Simulation summary

We ran rVV10 on InBiSb2Se6 [Cm] and found that its volume is 28.3 Å³/atom.

We ran r²SCAN on Tl2MgSiTe4 [I-42m] and found that its electron effective mass is 0.42 m_e.

We ran GGA-PBEsol on V2Co5Ni [I4/mmm] and found that its bulk modulus is 262 GPa.

We ran r²SCAN on DyBa2SbO6 [Fm-3m] and found that its formation energy is -2.94 eV/atom.

We ran GGA-PBEsol on AlTa4Si [I422] and found that its formation energy is -0.38 eV/atom.

When the (10-10) V2Ti surface [P6_3/mmc] (8.7 Å thick) is calculated with HSE, the work function is 3.99 eV.

When Ag3Hg2In3Se8 [P-4] is calculated with HSE, the formation energy is -0.49 eV/atom.

We ran HSE on the (100) Pt2Hf surface [I4/mmm] (8.6 Å thick) and found that its calculated band gap is 0.00 eV.

We ran HSE on a neutral carbon vacancy (next to 6 Nb) in NbHfCN [P3m1] (32 atoms per supercell) and found that its density of states within about 0.4 eV of the Fermi level is 0.295 states/eV per atom.

When a neutral germanium vacancy in Ba4GeP [P4/mmm] (24 atoms per supercell) is calculated with HSE (remark: doubtful: the average over energy may be far from the value at the Fermi level itself, and can even change the other way), the density of states within about 0.4 eV of the Fermi level is 0.608 states/eV per atom.

We ran GGA-PBEsol on a neutral sodium vacancy in Fe2Na2OSe2 [I4/mmm] (35 atoms per supercell) and found that its density of states within about 0.4 eV of the Fermi level is 0.653 states/eV per atom, its spin polarisation near the Fermi level is -28.67 %, its net spin moment of the cell is 37.02 μB and its largest spin moment on one atom is 3.085 μB.

We ran HSE on tin incorporated on the silicon sublattice in Mn5Si3 [P6_3/mcm] (1 out of 12) (remark: doubtful: it includes the strain energy of another functional's geometry) and found that its substitution energy is -24.39 eV.

We ran MACE-MPA-0 (machine-learned potential) on thortveitite-type V2Cd2O7 and found that its bulk modulus is 81 GPa.

When Pt8In2P [P4/mmm] is calculated with GGA-PBEsol, the density of states within about 0.4 eV of the Fermi level is 0.456 states/eV per atom.

When the (001) surface of Fe2Al [I41/amd] (5.6 Å film) is calculated with GAM, the density of states within about 0.2 eV of the Fermi level is 0.566 states/eV per atom, the spin polarisation near the Fermi level is -52.74 % and the largest spin moment on one atom is 2.646 μB.

When Ag3PdSc4 [P4/mmm] is calculated with HSE03, the density of states within about 0.2 eV of the Fermi level is 0.668 states/eV per atom.

We ran HSE06+D3 on a 2D sheet of VOF2 [Imm2] (2-layer) and found that its electron affinity is 5.34 eV.

As measured, Cu3Ge (ε1, orthorhombic, Pmmn) has a work function of 4.47 eV (film, epitaxial on c-plane sapphire, average, calibrated against HOPG, KPFM). When the (100) Cu3Ge surface [I4/mmm] (11.0 Å thick) is calculated with HSE, the work function is 4.63 eV.

When TiP4 [C2/c] is calculated with MS0, the volume is 17.2 Å³/atom.

We ran OFR2 on a slab cut parallel to the (110) plane of Ir2WTi3 (≈9-Å-thick layer, film plane {110} in the underlying cubic frame, outermost Ir exchanged for Rh) and found that its work function is 4.41 eV.

We ran HSE on a neutral zinc vacancy in Zn2SrF6 [C2/m] (36 atoms per supercell) and found that its calculated widest gap near the Fermi level is 5.870 eV, its calculated gap between filled and empty levels is 0.026 eV and its largest spin moment on one atom is 0.265 μB.

We ran GGA-PBEsol on lutetium incorporated on the scandium sublattice (15-fold site) in Sc5Si3 [P6_3/mcm] (1 out of 30) and found that its density of states within about 0.4 eV of the Fermi level is 0.694 states/eV per atom.

In the lab, In2O3 (Ia-3) shows an electron affinity of 4.3 eV. We ran LDA on the (001) In2O3 surface [C2/m] (6.6 Å thick) and found that its electron affinity is 6.15 eV.

We ran r²SCAN on neutral indium on the calcium site in BiIn2Ca [P4/mmm] (32 atoms per supercell) and found that its density of states within about 0.4 eV of the Fermi level is 0.429 states/eV per atom.

When the (101) Bi4PdRh surface [P4/mmm] (3.9 Å thick) is calculated with GGA-PBEsol, the surface energy is 0.55 J/m2.

We ran r²SCAN on Bi2Sn4P [R-3m] and found that its volume is 28.8 Å³/atom.

When AlAgZn2Ba4 [Pmm2] is calculated with PET-OMat-S (machine-learned potential) (remark: doubtful: the cell and its end members may not have kept one structure), the energy of mixing from Ba4Zn3Al and Ba4Ag3Al in the Pmm2 structure is 3.240 meV/atom.

In experiments on undoped ZnSe (wurtzite, P63mc), the band gap is 2.8 eV. We ran B1WC on tungsten incorporated on the zinc sublattice in wurtzite ZnSe [P6_3mc] (1 out of 18) (remark: doubtful: the k-mesh, or the interpolation on it, may be too coarse) and found that its calculated widest gap near the Fermi level is 0.706 eV, its net spin moment of the cell is 2.004 μB and its largest spin moment on one atom is 2.007 μB.

In experiments on Pt3U (P63/mmc), the volume is 17.62 Å³/atom (diffraction). We ran PET-OMat-S (machine-learned potential) on Pt3U [P6_3/mmc] and found that its volume is 18.0 Å³/atom.

We ran rev-vdW-DF2 on a neutral antimony vacancy in Ag2ScSb [P4/mmm] (32 atoms per supercell) and found that its density of states within about 0.4 eV of the Fermi level is 0.438 states/eV per atom.

We ran BEEF-vdW on As substituting for Si in CaRhSi [P4/nmm] (1 in 8) (remark: doubtful: it includes the strain energy of another functional's geometry) and found that its substitution energy is -0.08 eV.

We ran PET-OMAD-S (machine-learned potential) on a neutral Cu interstitial in MoSi2C3 [P63mc] (48-atom cell, from the pure elements) and found that its formation energy is 2.59 eV.